Simulation summary

SevenNet-l3i5 (machine-learned potential) gives orthorhombic gallium vanadate (GaVO4) [Cmmm] a Hill shear modulus of 76.13 GPa and a Young's modulus (Voigt–Reuss–Hill average) of 199.4 GPa.
PET-OMat-S (machine-learned potential) gives hexagonal Co6ZrNiGe5 [P-6m2] a Hill shear modulus of 81.32 GPa, a Young's modulus (Voigt–Reuss–Hill average) of 210.6 GPa, a C11 of 274.8 GPa, a C12 of 114.5 GPa, a C13 of 98.08 GPa and a C33 of 376.7 GPa.
MACE-MPA-0 (machine-learned potential) predicts that tetragonal Co6PbSb [P4/mmm] has a Hill shear modulus of 55.37 GPa, a Young's modulus (Voigt–Reuss–Hill average) of 149.1 GPa, a C11 of 204.8 GPa, a C12 of 136.6 GPa, a C13 of 142.1 GPa and a C33 of 205.5 GPa.
MACE-MPA-0+D3(BJ) (machine-learned potential) gives rhombohedral Zn3InScO6 [R3m] a Hill shear modulus of 44.83 GPa, a Young's modulus (Voigt–Reuss–Hill average) of 121.4 GPa, a C11 of 214.3 GPa, a C12 of 136.4 GPa, a C13 of 86.70 GPa and a C33 of 206.8 GPa.
MACE-MPA-0 (machine-learned potential) predicts that Ba3ZrHf2O9 [P-3m1] has a Hill shear modulus of 92.86 GPa, a Young's modulus (Voigt–Reuss–Hill average) of 232.4 GPa, a C11 of 276.5 GPa, a C12 of 92.36 GPa, a C13 of 99.03 GPa and a C33 of 269.6 GPa.
PET-OMat-S (machine-learned potential) predicts that rhombohedral RuCo3GeSi3 [R3] has a Hill shear modulus of 94.02 GPa, a Young's modulus (Voigt–Reuss–Hill average) of 243.2 GPa, a C11 of 315.6 GPa, a C12 of 129.4 GPa, a C13 of 132.5 GPa and a C33 of 344.7 GPa.
SevenNet-l3i5 (machine-learned potential) gives monoclinic MgCd3Zn2O6 [Cm] a Hill shear modulus of 26.90 GPa and a Young's modulus (Voigt–Reuss–Hill average) of 74.35 GPa.
AM05 predicts that WO3 [Pm-3m] has a Hill shear modulus of 130.7 GPa, a Young's modulus (Voigt–Reuss–Hill average) of 332.8 GPa, an energy relative to the P4/nmm phase of 23.08 meV/atom, a Poisson's ratio from the Hill-averaged bulk and shear moduli of 0.273 and a longitudinal wave speed c_L in a polycrystal of 7.766 km s⁻¹.
SevenNet-l3i5 (machine-learned potential) gives monoclinic Ta2NbPAs2 [Pm] a Hill shear modulus of 33.99 GPa, a Young's modulus (Voigt–Reuss–Hill average) of 94.17 GPa, a Poisson's ratio from the Hill-averaged bulk and shear moduli of 0.385, a longitudinal wave speed c_L in a polycrystal of 4.352 km s⁻¹, a S-wave velocity of the polycrystalline material of 1.881 km s⁻¹ and an elastic Debye temperature θ_D of 240.0 K.
PET-OMat-S (machine-learned potential) gives Pd3NiGe2Si2 [Pm] a Hill shear modulus of 47.46 GPa and a Young's modulus (Voigt–Reuss–Hill average) of 127.2 GPa.
PET-MAD-S 1.6 (machine-learned potential) gives trigonal GaAl2P3 [P3m1] a Hill shear modulus of 47.88 GPa, a Young's modulus (Voigt–Reuss–Hill average) of 119.7 GPa, a C11 of 153.2 GPa, a C12 of 47.95 GPa, a C13 of 38.15 GPa and a C33 of 163.5 GPa.
MACE-MPA-0 (machine-learned potential) predicts that monoclinic MgZn5Te6 [Cm] has a Hill shear modulus of 18.96 GPa and a Young's modulus (Voigt–Reuss–Hill average) of 49.79 GPa.
PET-OMAD-S (machine-learned potential) predicts that rhombohedral germanium selenide [R3m] has a Hill shear modulus of 26.41 GPa, a Young's modulus (Voigt–Reuss–Hill average) of 65.05 GPa, a C11 of 98.68 GPa, a C12 of 27.07 GPa, a C13 of 29.31 GPa and a C33 of 37.23 GPa.
MACE-MPA-0 (machine-learned potential) predicts that cubic LiCo2Sn [Fm-3m] has a Hill shear modulus of 52.13 GPa, a Young's modulus (Voigt–Reuss–Hill average) of 133.7 GPa, a C11 of 135.6 GPa, a C12 of 86.01 GPa, a C44 of 85.29 GPa and a Poisson's ratio from the Hill-averaged bulk and shear moduli of 0.283.
PET-MAD-S 1.6 (machine-learned potential) predicts that hexagonal ScTaC2 [P6_3/mmc] has a Hill shear modulus of 115.8 GPa, a Young's modulus (Voigt–Reuss–Hill average) of 291.7 GPa, a C11 of 364.0 GPa, a C12 of 88.17 GPa, a C13 of 141.4 GPa and a C33 of 357.0 GPa.
GGA-PBE gives hexagonal InGa2As3 [P6_3mc] a Hill shear modulus of 32.00 GPa, a Young's modulus (Voigt–Reuss–Hill average) of 80.34 GPa, a C11 of 98.76 GPa, a C12 of 36.22 GPa, a C13 of 24.85 GPa and a C33 of 123.9 GPa.
PET-MAD-S 1.6 (machine-learned potential) gives TiNbAlC [P-6m2] (P-6m2 order with 0% unlike pairs) a Hill shear modulus of 116.4 GPa, a Young's modulus (Voigt–Reuss–Hill average) of 279.3 GPa, an ω_max(Γ) of the simulation cell of 623.5 cm⁻¹, a relative energy E_rel (reference: P-3m1 ordering) of -0.780 meV/atom, a Poisson's ratio from the Hill-averaged bulk and shear moduli of 0.200 and a longitudinal wave speed c_L in a polycrystal of 7.692 km s⁻¹.
GGA-PBE predicts that rhombohedral ordered Cs0.5K0.5Cl [R-3m] (under 2 GPa) has a Hill shear modulus of 8.92 GPa, a Young's modulus (Voigt–Reuss–Hill average) of 23.67 GPa, a C11 of 33.68 GPa, a C12 of 13.91 GPa and a C13 of 20.09 GPa.
MACE-MPA-0 (machine-learned potential) gives pyrite-type platinum diarsenide a Hill shear modulus of 71.36 GPa, a Young's modulus (Voigt–Reuss–Hill average) of 183.2 GPa, a C11 of 261.7 GPa, a C12 of 81.17 GPa, a C44 of 60.94 GPa and a Poisson's ratio from the Hill-averaged bulk and shear moduli of 0.284.
PET-MAD-S 1.6 (machine-learned potential) predicts that YAgSi [P-62m] has a Hill shear modulus of 52.10 GPa, a Young's modulus (Voigt–Reuss–Hill average) of 129.7 GPa, a C11 of 143.3 GPa, a C12 of 45.50 GPa, a C13 of 59.03 GPa and a C33 of 147.7 GPa.
MS2 predicts that zinc-blende GaAs [F-43m] has a Hill shear modulus of 44.58 GPa, a Young's modulus (Voigt–Reuss–Hill average) of 111.4 GPa, a C11 of 115.6 GPa, a C12 of 53.53 GPa and a C44 of 56.81 GPa. As measured, it has a shear modulus of 47 GPa (polycrystal, 298 K), a Young's modulus of 116 GPa, a C11 of 118.8 GPa (single crystal, 300 K), a C12 of 53.8 GPa (zinc blende, 300 K) and a C44 of 59.4 GPa (zinc blende).
PBE+D3(BJ) gives PbFCl-type bismuth oxide bromide a Hill shear modulus of 25.16 GPa, a Young's modulus (Voigt–Reuss–Hill average) of 62.08 GPa, a C11 of 116.9 GPa, a C12 of 57.58 GPa and a C13 of 22.91 GPa.
MACE-MPA-0 (machine-learned potential) predicts that orthorhombic ordered Ta0.5Nb0.5P [Imm2] has a Hill shear modulus of 122.3 GPa and a Young's modulus (Voigt–Reuss–Hill average) of 306.5 GPa.
PET-OMat-S (machine-learned potential) predicts that monoclinic In4Al4N5P3 [Pm] has a Hill shear modulus of 52.52 GPa and a Young's modulus (Voigt–Reuss–Hill average) of 135.1 GPa.